Simulation summary

monoclinic Y5Mo2O12 (space group C2/m), [100] axis strained uniaxially by +3% by DFT (r2SCAN) -> unit cell dimension a 12.63 Å, unit cell dimension b 5.680 Å, lattice parameter c 7.465 Å, calculated density 5.423 g/cm3, nearest-neighbor distance averaged over all atoms 2.112 Å, minimum first-shell distance around Mo 1.934 Å; vs lab value: Y5Mo2O12 (C2/m): a = 12.238, b = 5.718, c = 7.484 Å (single crystal, single-crystal X-ray diffraction, on the paper's own axes)
orthorhombic ScRh4In3 (space group Pmmm), [010] axis strained uniaxially by +3% by DFT (r2SCAN) -> largest Rh–ligand distance in the first coordination shell 3.297 Å, average transverse strain -0.952 %
trigonal MgHg3S3Te (space group P3m1) by DFT (r2SCAN) -> ΔEf -0.49 eV atom⁻¹
hexagonal Pt2Sn (space group P63/mmc) by hybrid DFT (HSE06) -> density of states within about 0.2 eV of the Fermi energy 0.358 states/eV per atom
RbKBa2Sb2 (space group P-6m2) by mTASK -> computed bandgap energy 1.88 eV
tetragonal AgGa4AlSe8 (space group P-42m), fixed AgIn4AlSe8 cell by MACE-MPA-0+D3(BJ) (machine-learned potential) -> shear modulus (VRH average) 15.61 GPa, polycrystalline Young's modulus (Hill) 36.28 GPa, c11 37.74 GPa, c12 10.78 GPa, c13 10.47 GPa, c33 24.96 GPa
GeSeTe (space group Immm), at 4.5 GPa by DFT (LDA) -> density of states within about 0.2 eV of the Fermi energy 0.368 states/eV per atom
AlB4N5 (space group Imm2) by DFT (r2SCAN) -> unit cell dimension a 2.657 Å, unit cell dimension b 13.40 Å, lattice parameter c 3.770 Å, calculated density 3.470 g/cm3, nearest-neighbor distance averaged over all atoms 1.593 Å
triclinic AlIn2Se3 (space group P1) by sX-LDA -> computed bandgap energy 1.45 eV
Hf4Ni3 (space group P6/mmm) by r²SCAN+rVV10 -> V/N 16.0 Å^3/atom
Pb2STe (space group R3m) by hybrid DFT (HSE06) -> computed minimum direct band gap 1.007 eV
tetragonal GeIn2Te4 (space group I-4) by hybrid DFT (HSE06) -> ΔEf -0.25 eV atom⁻¹
monoclinic Fe3CoMn2 (space group C2/m) by DFT (r2SCAN) -> density of states within about 0.2 eV of the Fermi energy 1.188 states/eV per atom, DOS spin polarization near EF -5.73 %, largest atomic spin magnetic moment 2.837 Bohr magnetons
triclinic C22H12O4 (space group P-1) by PBEsol+D3(BJ) -> CBM effective mass 2.85 m_e
monoclinic YGaN2 (space group C2/m) by DFT-PBEsol -> directionally averaged hole effective mass (harmonic mean) 0.549 m_e
tetragonal lithium barium orthosilicate (space group I-42m), (100) plane strained biaxially by +2% by DFT-PBEsol (remark: doubtful) -> directionally averaged hole effective mass (harmonic mean) 1.229 m_e
Ag3CuS2 (space group I41/a), +1.6% biaxial strain in the (001) plane, other dimensions held by DFT-PBEsol (remark: doubtful: the result may have an error that comes from the set-up or the analysis) -> CBM effective mass 0.55 m_e
In4BSb2As3 (space group R3m) by DFT (r2SCAN) -> density of states within about 0.2 eV of the Fermi energy 0.111 states/eV per atom
orthorhombic Nb5Ag3 (space group Cmm2) by DFT (r2SCAN) -> density of states within about 0.2 eV of the Fermi energy 0.784 states/eV per atom
monoclinic Mo2Ru7Co3 (space group Pm) by hybrid DFT (HSE06) -> density of states within about 0.4 eV of the Fermi energy 0.575 states/eV per atom, DOS spin polarization near EF -4.91 %, largest atomic spin magnetic moment 2.275 Bohr magnetons
monoclinic LiFeI4 (space group P2/m) by PBEsol+SOC -> density of states within about 0.2 eV of the Fermi energy 0.916 states/eV per atom, largest atomic spin magnetic moment 3.503 Bohr magnetons, largest absolute orbital contribution to an atom's magnetic moment 0.182 Bohr magnetons
monoclinic Li2Au2SeS (space group C2/m) by DFT-PBEsol -> V/N 23.4 Å^3/atom
tetragonal La2Ir3CuIn4 (space group P-4m2) by optPBE-vdW -> ΔEf -0.37 eV atom⁻¹
monoclinic Hf2S2SeTe (space group Cm), Cm-ordered, unlike-pair fraction 50% by hybrid DFT (HSE06) (remark: doubtful: it includes the strain energy of another functional's geometry) -> energy relative to the Pm ordering with 60% unlike pairs -11.49 meV per atom